We ran r2SCAN on tetragonal LaSnC (P4/nmm, tetragonal) and found that its calculated band gap is 0.00 eV. We ran HSE06 on cubic ScIrCu6 (Fm-3m, cubic) and found that its calculated band gap is 0.00 eV. When rhombohedral ordered InP0.8Sb0.2 (R3m, rhombohedral) is calculated with WC, the calculated band gap is 0.00 eV. When SrCaAg2Ga2 (P-3m1) is calculated with HSE06, the calculated band gap is 0.00 eV. When rhombohedral ordered Sc0.5In0.5N (R3m, rhombohedral) (-1% (0001) biaxial strain) is calculated with HSE06, the calculated band gap is 2.25 eV. When rhombohedral InBPSb (R3m, rhombohedral) (-1.5% axial strain in the [0001] direction) is calculated with B1WC, the calculated band gap is 1.26 eV. When rhombohedral CdPtH6 (R-3, rhombohedral) is calculated with HSE06, the calculated band gap is 1.73 eV. We ran optB88-vdW on monoclinic MgCdHgZnSe4 (Pm, monoclinic) and found that its calculated band gap is 0.51 eV. When Au4SnGe3As4 (P1) is calculated with B1WC, the calculated band gap is 0.56 eV. We ran HSE03 on FrPtF6 (R-3m) (+2% biaxial strain in the (0001) plane) (remark: doubtful: the cell isn't fully relaxed) and found that its calculated band gap is 0.00 eV. We ran r2SCAN0+SOC on AuZrAsO5 (C2/c) and found that its calculated band gap is 4.11 eV. When tetragonal ordered Zr2.5Ti0.5Sn (I4/mmm, tetragonal) is calculated with HSE12s, the calculated band gap is 0.00 eV. In the lab, AlN (zinc blende, F-43m) at ambient pressure shows a band gap of 5.34 eV (indirect). When zinc-blende AlN (under 8 GPa pressure) is calculated with PBE0, the calculated band gap is 5.33 eV. When CaLa2PtN (P4/mmm) is calculated with HISS, the calculated band gap is 0.00 eV. Experimentally, unstrained CdS (wurtzite, P63mc) has a band gap of 2.5 eV. When rock-salt CdS (Fm-3m, cubic) (uniaxial [111] strain of +1%, laterally clamped) is calculated with r2SCAN, the calculated band gap is 0.71 eV. When monoclinic SnC2O4 (C2/c, monoclinic) is calculated with M11, the calculated band gap is 9.13 eV. We ran PBEsol on orthorhombic BiGaO3 (Pcca, orthorhombic) ((010) plane strained biaxially by +1.5%, remaining dimensions unchanged) and found that its calculated band gap is 1.82 eV. In the lab, Y1.5In0.5O3 (alloy, Ia-3) shows a band gap of 4.7 eV (film, UV-vis transmission). We ran PBEsol on rhombohedral Y3InO6 (R3, rhombohedral) and found that its calculated band gap is 3.60 eV. When hexagonal Ti4C2SiSn (P-6m2, hexagonal) is calculated with HSE06, the calculated band gap is 0.00 eV. We ran sX-LDA on tetragonal Ga4P2AsSb (P-4m2, tetragonal) and found that its calculated band gap is 0.85 eV. When tetragonal TiGe3O8 (P-4m2, tetragonal) is calculated with RS-DDH, the calculated band gap is 7.89 eV. Experimentally, CaF2 (Fm-3m) has a band gap of 11.6 eV. We ran PBEsol0 on cubic CaF2 (Fm-3m, cubic) and found that its calculated band gap is 10.14 eV. Experiment gives unstrained SiC (4H, P63mc) a band gap of 3.23 eV (indirect). We ran HSE06 on tetragonal SiC (P4_2/mnm, tetragonal) (-1% axial strain in the [100] direction) and found that its calculated band gap is 3.03 eV. When monoclinic AcAg2BSe2S2 (C2, monoclinic) is calculated with r2SCAN, the calculated band gap is 0.71 eV.